Calculated properties

MACE-MPA-0 (machine-learned potential) gives V2GeO in R3m (remark: doubtful: it relaxed to a cell whose proportions differ from the given one's by over 8%) a wavenumber of the lowest-lying optical phonon at the Brillouin zone centre (negative if imaginary) of 94.67 1/cm.

SevenNet-l3i5 (machine-learned potential) predicts that MgB2O4 in Cccm has a wavenumber of the lowest-lying optical phonon at the Brillouin zone centre (negative if imaginary) of -35.39 1/cm.

GGA-PBEsol predicts that Cu2PS4 in I-42m has a wavenumber of the lowest-lying optical phonon at the Brillouin zone centre (negative if imaginary) of 96.95 1/cm, a 300 K lattice-scattering resistivity in the basal plane of 103.3 μΩ·cm, a phonon-induced electrical resistivity in the c direction at 300 K of 162.7 μΩ·cm, a λ of 0.567 and a mean free path of electrons at 300 K of 1.823 nm.

r2SCAN meta-GGA predicts that Al2B5N6P in R3m (+3% biaxial strain in the (0001) plane, other dimensions held) has a wavenumber of the lowest-lying optical phonon at the Brillouin zone centre (negative if imaginary) of 116.7 1/cm.

GGA-PBEsol predicts that CaF2-type NiSi2 (+2% biaxial strain in the (001) plane, other dimensions held) has a wavenumber of the lowest-lying optical phonon at the Brillouin zone centre (negative if imaginary) of 284.2 1/cm, a 300 K lattice-scattering resistivity in the basal plane of 11.08 μΩ·cm, a phonon-induced electrical resistivity in the c direction at 300 K of 11.50 μΩ·cm, a λ of 0.286 and a mean free path of electrons at 300 K of 12.46 nm. As measured, unstrained NiSi2 (Fm-3m) has a resistivity of 50 μΩ cm (295 K) and a resistivity of 50 μΩ cm (approximate).

r2SCAN meta-GGA predicts that gamma''-NbNi3 (+0.5% uniaxial strain along [110]) has a wavenumber of the lowest-lying optical phonon at the Brillouin zone centre (negative if imaginary) of 181.3 1/cm.

CHGNet 0.3.0 (machine-learned potential) gives CdSnS2 in C2/m a wavenumber of the lowest-lying optical phonon at the Brillouin zone centre (negative if imaginary) of -96.07 1/cm.

HSE06 hybrid DFT predicts that Li2InGaO4 in I-4 (at 3 GPa) has a wavenumber of the lowest-lying optical phonon at the Brillouin zone centre (negative if imaginary) of 160.2 1/cm.